At the HSEsol level, the (110) surface plane of SrCaPdGa (No. 38) (10.7 Å thick layer) shows a density of states N(E) averaged over approximately E_F ± 0.2 eV of 0.513 states/eV per atom.
According to r2SCAN, BaCaBiBr (No. 166) has an effective mass of electrons of 0.67 m_0.
According to r2SCAN, KCuC2 (No. 131) has a lattice parameter a of 4.887 angstrom and a c of 7.547 angstrom. In experiments on KCuC2 (P42/mmc), a = 4.908 Å (X-ray powder diffraction).
At the PBEsol+D3(BJ) level, a 2D sheet of BiSb3Se4Te2 (No. 8) (thickness of 2 layers) shows a computed minimum direct band gap of 0.575 eV.